ZrMo2O8 [C2/c], +1.5% biaxial strain in the (010) plane
functional: DFT (PBE)
atomic volume: 13.6 A^3/atom
experiment: unstrained ZrMo2O8 (C2/c): volume = 13.00 Å³/atom (diffraction)

SrY2Si2 [P4mm]
functional: DFT (PBE)
atomic volume: 36.8 A^3/atom

BiSbTe3 [R3m], +0.75% [1-100] uniaxial strain
functional: PBE+D3(BJ)
atomic volume: 32.6 A^3/atom

CaCdCl4 [C2/m]
functional: PBEsol+D3
atomic volume: 24.0 A^3/atom

K2NiO2 [I4/mmm]
functional: DFT (PBEsol)
atomic volume: 19.4 A^3/atom
experiment: volume = 20.06 Å³/atom (diffraction)

PZT 50/50 [P4/mmm]
functional: r2SCAN meta-GGA
atomic volume: 13.4 A^3/atom

fluorite-type PtSn2
functional: optB86b-vdW
atomic volume: 22.9 A^3/atom
experiment: volume = 22.19 Å³/atom (diffraction)

Bi4SeS5 [P21/m]
functional: PET-OMat-S+D3(BJ) (machine-learned potential)
atomic volume: 24.7 A^3/atom

BaAg2Pb [R-3m], -2% [0001] uniaxial strain
functional: DFT (PBEsol)
atomic volume: 28.4 A^3/atom

cubic BAs [F-43m]
functional: TPSS
atomic volume: 13.9 A^3/atom
experiment: volume = 13.63 Å³/atom (diffraction)

Zn2SSe [P3m1]
functional: DFT (PBEsol)
atomic volume: 20.8 A^3/atom

MgCd2ZnO4 [Cm], at a pressure of 5 GPa
functional: DFT (PBEsol)
atomic volume: 13.4 A^3/atom

Mg5ZnO6 [C2/m]
functional: DFT (PBE)
atomic volume: 9.7 A^3/atom

ZrTaMo2Si4 [Pmm2]
functional: PET-OMat-S (machine-learned potential)
atomic volume: 15.9 A^3/atom

hcp copper, (0001) biaxial strain, ε = +1%
functional: GFN1-xTB (tight binding)
atomic volume: 14.1 A^3/atom
experiment: unstrained Cu (Fm-3m): volume = 11.50 Å³/atom (diffraction)

Tl2InVF6 [Fm-3m]
functional: PET-OMat-S (machine-learned potential)
atomic volume: 19.1 A^3/atom

MgSnO2 [P4/nmm]
functional: vdW-DF-cx
atomic volume: 17.4 A^3/atom

Ag5LiF6 [P-3m1], -1% biaxial strain in the (0001) plane
functional: PET-MAD-S 1.6 (machine-learned potential)
atomic volume: 13.0 A^3/atom

Hf2Co12P7 [P-6]
functional: DFT (PBEsol)
atomic volume: 11.1 A^3/atom

ZrSSe [P3m1]
functional: optB88-vdW
atomic volume: 24.5 A^3/atom

ilmenite-type lithium tantalate [R-3]
functional: DFT (PBEsol)
atomic volume: 11.1 A^3/atom
experiment: LiTaO3 (R3c): volume = 10.57 Å³/atom (293 K, diffraction)

HfZr2N3 [C2/m]
functional: MACE-MPA-0 (machine-learned potential)
atomic volume: 12.0 A^3/atom

GeSi3C3Sn [C2]
functional: PET-OMAD-S (machine-learned potential)
atomic volume: 13.8 A^3/atom

ZrSi5N8 [F-43m]
functional: DFT (PBEsol)
atomic volume: 9.2 A^3/atom